First-principles data

DFT-HSE06 run on Co8N (space group Fm-3m), applied [001]–[110] shear of +3% (remark: doubtful: the cells may be in different spin or electronic states, so their differences needn't come from the stated change) finished: magnetic moment = 1.68 Bohr magnetons per atom
DFT-r2SCAN run on Zr2TiNi (space group P4/mmm) finished: density = 6.618 g/cm3, average nearest-neighbor distance ⟨d_NN⟩ = 2.826 angstrom, unit-cell edge length a = 3.173 angstrom, lattice parameter c = 7.201 angstrom, avg. NN distance at the Ni site (12 neighbors) = 2.906 angstrom
rVV10 run on ordered TiS1.25Te0.75 (space group P3m1) finished: DOS near E_F (about ±0.4 eV) = 0.558 states/eV per atom
DFT-HSE06 run on Rb3Ag2AuCl6 (space group C2/m), constrained to the K3Ag2AuCl6 lattice finished: calculated smallest valence-to-conduction band gap at the same k-point = 4.994 eV
DFT-HSE06 run on Ba3Fe2PbO9 (space group P-3m1) (remark: not the ground state) finished: DOS near E_F (about ±0.4 eV) = 0.076 states/eV per atom, spin polarization P close to the Fermi level = 95.24 %, max. atomic spin moment m_s = 3.706 μ_B
DFT-HSE06 run on Nb5In (space group P4/mmm), +1.2% biaxial strain in the (001) plane finished: DOS near E_F (about ±0.2 eV) = 0.638 states/eV per atom, energy relative to the unstrained structure = 4.712 meV atom⁻¹, mean in-plane stress (negative in compression) = 3.399 GPa
MACE-MPA-0 (machine-learned potential) run on Zr4AuGaN2 (space group P-6m2) finished: enthalpy of formation = -1.13 eV atom⁻¹
mTASK run on ordered Zn0.25Cd0.75Se0.5Te0.5 (space group Cmm2) finished: m_e* = 0.15 m_0
DFT-PBEsol run on CaAl2SnO6 (space group R3) finished: enthalpy of formation = -2.66 eV atom⁻¹
DFT-r2SCAN run on Cu2AgB (space group R3m) finished: DOS near E_F (about ±0.2 eV) = 0.322 states/eV per atom, direction-averaged ω_p = 6.560 eV, Drude plasma frequency for light polarized in the basal plane = 6.529 eV, c-axis Drude plasma frequency = 6.622 eV, orientationally averaged ρλ figure of merit = 10.35 10⁻¹⁶ Ω m², resistivity–mean free path product in the basal plane = 9.559 10⁻¹⁶ Ω m²
MACE-MPA-0 (machine-learned potential) run on Ag2SeI4 (space group I4/m) finished: lowest optical-branch frequency at the BZ center (negative for an imaginary mode) = 32.99 cm-1
r²SCANh run on KRb2BP2 (space group I4/mmm) finished: calculated E_g = 1.99 eV
DFT-PBEsol run on LaC2 (lanthanum carbide) (space group I4/mmm), constrained to the EuC2 lattice finished: lowest optical-branch frequency at the BZ center (negative for an imaginary mode) = 314.6 cm-1
DFT-PBEsol run on FrCsPb2F6 (space group Fm-3m), (111) biaxial strain, ε_∥ = -2.4%, ε_⊥ = 0 finished: energy relative to the unstrained structure = 8.286 meV atom⁻¹, mean in-plane stress (negative in compression) = -2.604 GPa
r²SCAN+rVV10 run on LaCoSi3 (space group Fmm2) finished: DOS near E_F (about ±0.4 eV) = 0.339 states/eV per atom
rSCAN run on CaMgSeS (space group Amm2), uniaxial [010] strain of -3.6% finished: volume per atom = 23.3 Å3/atom
DFT-PBEsol run on ordered In0.2Ga0.8As0.2Sb0.8 (space group R3m) finished: θ_D from elastic constants = 244.0 K
BLYP run on Na3Ag3Sb2 (space group R-3m) finished: enthalpy of formation = -0.36 eV atom⁻¹
MACE-MPA-0 (machine-learned potential) run on W2NbC2Si (space group Amm2) finished: enthalpy of formation = -0.02 eV atom⁻¹
DFT-r2SCAN run on BaCu2P2 (space group I4/mmm) finished: DOS near E_F (about ±0.2 eV) = 0.492 states/eV per atom, Hill-averaged shear modulus G_H = 37.09 GPa, Young's modulus E in the Hill approximation = 94.84 GPa, elastic stiffness c11 = 150.4 GPa, elastic stiffness c12 = 22.03 GPa, elastic stiffness c13 = 57.47 GPa
BEEF-vdW run on Zr2TaRh (space group Cmmm) finished: calculated E_g = 0.00 eV
DFT-PBEsol run on BeCd6SeTe6 (space group R3m) finished: lowest optical-branch frequency at the BZ center (negative for an imaginary mode) = 14.74 cm-1
optB88-vdW run on TaGaSCl4 (space group C2) finished: reciprocal of the direction-averaged inverse hole effective mass = 0.691 m_0
DFT-PBEsol run on RbCu3TeSe (space group P3m1) (remark: doubtful) finished: mean electronic dielectric constant ε_∞ = 6.511, direction-averaged n(0) = 2.552
BEEF-vdW run on CoPd2Al3 (space group P4/mmm) finished: magnetic moment = 0.08 Bohr magnetons per atom
PET-OMat-S (machine-learned potential) run on Co2NiGe2 (space group R3m) (remark: without LO-TO splitting) finished: highest optical phonon frequency at Γ = 273 cm-1
PET-OMAD-S (machine-learned potential) run on SrO (space group P63/mmc) (remark: without LO-TO splitting) finished: highest optical phonon frequency at Γ = 463 cm-1; vs observed: SrO (Fm-3m): highest zone-centre phonon 227 cm⁻¹ (infrared dielectric response)
PET-OMAD-S (machine-learned potential) run on ordered Ge0.625Si0.375 (space group R3m), uniaxial [11-20] strain of +2.4% finished: volume per atom = 21.8 Å3/atom
vdW-DF2 run on scheelite-type barium molybdate(VI) finished: volume per atom = 17.8 Å3/atom; vs observed: volume 16.67 Å³/atom (298 K, diffraction)
PET-OMAD-S (machine-learned potential) run on PtZnIn (space group F-43m) finished: B_0 = 102 GPa
r²SCAN-L run on Ti2Ge (space group P4/nmm) finished: volume per atom = 16.3 Å3/atom
r²SCAN+SOC run on MgTiAu2 (space group P6_3/mmc) finished: volume per atom = 17.9 Å3/atom